Simulation summary

crystal	symmetry	functional	result	measured
SiP2	Pnnm	DFT (r2SCAN)	volume 16.1 Å³ per atom	SiP2 (Pa-3): volume = 15.36 Å³/atom (diffraction)
Sc7B8O3	P-3m1, No. 164	phonons alone in r2SCAN, at 300 K	mean free path of electrons at 300 K in r2SCAN, with any correction for spin-orbit coupling 9.9 nm; phonon-limited resistivity at 300 K 23.96 μΩ cm	-
Pd3MgLi5GeSb2	Imm2, No. 44	r2SCAN+rVV10	least plasma energy over polarisations 4.66 eV; ratio of the second-greatest to the greatest of the three principal plasma energies 0.98; share of sunlight that a flat surface absorbs 39 %; transmittance of daylight through a film 10 nm thick 82 %; plasmonic quality −ε1/ε2 at 633 nm 1.26; reflectance at 633 nm 54 %	-
MgLa2S3	P-3m1, No. 164	r2SCAN+rVV10	width of the clear window above the lowest plasmon 0.00 eV; width of the hyperbolic range of photon energy 0.99 eV; chroma C* 32; lightness L* 60; redness a* 16; yellowness b* 27	-